Simulation summary

Within DFT (r2SCAN), rhombohedral FeMn3Hf2 in R-3m, no. 166 is found to have a magnetization M of 0.9 μB/atom.
tetragonal IrFeO4 in I4_1md, no. 109 was studied in MACE-MPA-0 (machine-learned potential), where its incompressibility equals 197 GPa.
cubic InCu4Co in F-43m, no. 216 (+1.6% biaxial strain in the (001) plane) was studied in DFT (LDA), where its magnetization M equals 0.2 μB/atom.
Within DFT (LDA), monoclinic C4H3BrN2 in P2_1/c, no. 14 (at 1 GPa) is found to have an electron effective mass m* of 5.29 m_0.
Within DFT-PBEsol, tetragonal Al4Mn3PdY2 in P-4m2, no. 115 is found to have a lowest zone-center optical phonon frequency (negative if imaginary) of 81.60 cm⁻¹.
Within DFT (r2SCAN), Zr3O in R-3c is found to have a lattice parameter a of 5.657 Å, a length of lattice vector c of 15.58 Å, a density of 6.684 g cm⁻³, an average nearest-neighbor distance of 2.270 Å, a distance from zirconium to the closest atom in its first coordination shell of 2.270 Å and a longest Zr bond length in the first coordination shell of 2.270 Å. Measurements on Zr3O (R-3c) find a = 5.63, c = 15.592 Å (diffraction).
Within BEEF-vdW, orthorhombic Ga2InPdLa in Imm2, no. 44 is found to have an electronic DOS in a window of about ±0.2 eV centered on the Fermi energy of 0.501 states/eV per atom.
Within DFT-PBEsol, orthorhombic CdEu2AsSb in Cmc2_1, no. 36 is found to have a density of 7.323 g cm⁻³, an average nearest-neighbor distance of 2.843 Å, a lattice parameter a of 4.484 Å, a lattice parameter b of 16.37 Å, a length of lattice vector c of 7.574 Å and an avg. 1NN shell distance (Eu site) of 3.294 Å.
Within MACE-MPA-0 (machine-learned potential), tetragonal Al4FeCo2 in I4mm, no. 107 is found to have a lowest zone-center optical phonon frequency (negative if imaginary) of 91.63 cm⁻¹.
orthorhombic HgMgCd4Se4Te2 in Pmm2, no. 25 (at 4.5 GPa) was studied in hybrid DFT (HSE06), where its longest Cd bond length in the first coordination shell equals 2.741 Å and its dilatation ΔV/V equals -7.838 %.
Within MACE-MPA-0 (machine-learned potential), orthorhombic CuMn3 in Pmmn, no. 59 is found to have a ΔH_f of 0.1 eV atom⁻¹.
Within DFT-PBEsol, cubic La2PAs in Fd-3m, no. 227 is found to have a ΔH_f of -1.5 eV atom⁻¹.
Within hybrid DFT (HSE06), tetragonal In5P2As3 in I-4m2, no. 119 (+1.6% biaxial strain in the (110) plane) is found to have a lattice parameter a of 4.255 Å, a length of lattice vector c of 30.56 Å, a density of 5.168 g cm⁻³, an average nearest-neighbor distance of 2.614 Å, a distance from phosphorus to the closest atom in its first coordination shell of 2.585 Å and a longest P bond length in the first coordination shell of 2.585 Å.
Mg3NbIr4 in I4/mmm was studied in PET-OMat-S (machine-learned potential), where its volume per atom equals 15 Å³ per atom.
orthorhombic WRuO4 in Cmmm, no. 65 was studied in BEEF-vdW, where its electronic DOS in a window of about ±0.2 eV centered on the Fermi energy equals 0.489 states/eV per atom.
Sc4PSe3 in I4/mmm was studied in SevenNet-0 (machine-learned potential), where its lowest zone-center optical phonon frequency (negative if imaginary) equals 80.67 cm⁻¹.
Within DFT (r2SCAN), rhombohedral CrCsTe2 in R3m, no. 160 is found to have a harmonic mean of the directional hole effective masses of 0.691 m_0 and a maximum site-projected spin moment of 3.405 Bohr magnetons.
Within DFT-PBEsol, orthorhombic AlGaCu2Se4 in Fmm2, no. 42 is found to have a volume per atom of 21 Å³ per atom.
Within DFT-PBEsol, K2Sb2SSe3 in P1 (at 2 GPa) is found to have an electron effective mass m* of 0.26 m_0.
ErCuGe in P63/mmc was studied in DFT (r2SCAN), where its ΔH_f equals -0.9 eV atom⁻¹.
Within DD-PBE0, tetragonal LiPbSeF in P4/nmm, no. 129 is found to have a calculated smallest direct gap of 2.229 eV.
Within SevenNet-l3i5 (machine-learned potential), ScFe2AlO6 in P4/mmm is found to have a lowest zone-center optical phonon frequency (negative if imaginary) of -334.2 cm⁻¹.
cubic GaNi2S4 in Fd-3m, no. 227 was studied in optB86b-vdW, where its volume per atom equals 17 Å³ per atom.
Ti3NbAl12 in Im-3m was studied in PBEsol+DMFT, where its maximum long-time d-shell magnetic moment in the paramagnetic phase equals 0.180 Bohr magnetons, its largest instantaneous d-shell moment m_inst equals 1.728 Bohr magnetons and its quasiparticle mass enhancement equals 1.121.